Task: estimate the DFT (LDA) result for hexachlorobenzene (C6Cl6) (remark: doubtful: it includes the strain energy of another functional's geometry).
Answer: formation energy -0.14 eV per atom
In experiments on C6Cl6 (P21/c), the formation enthalpy is -127.6 kJ/mol (298 K, quoted from CRC Handbook).

Q: What does DFT-PBEsol give for SnCrO2 [P63/mmc] (up-up-down-down spin configuration)?
A: The net magnetic moment is 0.00 μB per atom.

Task: estimate the r2SCAN+D3(BJ) result for 3R-NbS2.
Answer: volume 19.4 Å³ per atom

Q: What does DFT-r2SCAN give for Pd5Mn2Si [Pbam] (in the unit cell of Mn2Ni5Si)?
A: The mean distance to the nearest neighbour is 2.384 Å and the mean distance from the Pd site to its 12 nearest neighbours is 2.542 Å.

Task: estimate the rVV10 result for C9H6FNO3Se [P-1] (in the unit cell of C9H6FNO3S) (remark: doubtful).
Answer: mean electron effective mass 6.40 electron masses

Q: What does DFT-r2SCAN give for Ni3Pt2Mn2 [Cmmm]?
A: The density of states within about 0.2 eV of the Fermi level is 0.699 states/eV per atom, the spin polarisation near the Fermi level is -54.73 % and the largest spin moment on one atom is 3.969 μB.

Q: What does vdW-DF3-opt2 give for Ba2AsH [P4/nmm]?
A: The mean electron effective mass is 0.24 electron masses.

Q: What does Stillinger-Weber (force field) give for Hg7CdS6Se2 [P3m1]?
A: The shear modulus (Hill average) is 24.35 GPa, the Young's modulus (Hill average) is 64.71 GPa, the elastic constant C11 is 97.55 GPa, the elastic constant C12 is 47.83 GPa, the elastic constant C13 is 43.46 GPa and the elastic constant C33 is 102.1 GPa.

Task: estimate the HSEsol result for NiCoCaGe2 [I-4m2] (-2% (001) biaxial strain).
Answer: density of states within about 0.2 eV of the Fermi level 0.353 states/eV per atom, spin polarisation near the Fermi level 16.46 % and largest spin moment on one atom 1.495 μB

Q: What does DFT-PBEsol give for Ti3HfO8 [C2/m]?
A: The volume is 10.8 Å³ per atom.

Task: estimate the r2SCAN+D3(BJ) result for Xe [Fm-3m].
Answer: volume 61.2 Å³ per atom

Q: What does PET-OMat-S (machine-learned potential) give for ZnPt6Nb [Cmmm]?
A: The transverse speed of sound in a polycrystal is 2.198 km/s and the elastic Debye temperature is 293.6 K.

Q: What does PBEsol+DMFT give for CoRu3Hf4 [Pmmm] (-1% (001) biaxial strain)?
A: The largest lasting moment of a d shell in the paramagnet is 0.558 μB, the largest instantaneous moment of a d shell is 1.505 μB and the mass enhancement of the quasiparticles is 1.505.

Q: What does DFT-PBEsol give for TlLiGeF6 [F-43m] (remark: doubtful)?
A: The hole mass (harmonic mean over directions) is 1.344 m_e.

Q: What does DFT-r2SCAN give for Zn5Ag [Cmmm] (-2.25% axial strain along [010] at fixed cross-section)?
A: The theoretical band gap is 0.00 eV.

Q: What does rev-vdW-DF2 give for HfZrSe2Te2 [P2/m] (under uniaxial strain of -1.5% in the [100] direction)?
A: The energy relative to the unstrained cell is 0.744 meV/atom and the uniaxial stress, positive in tension is -0.581 GPa.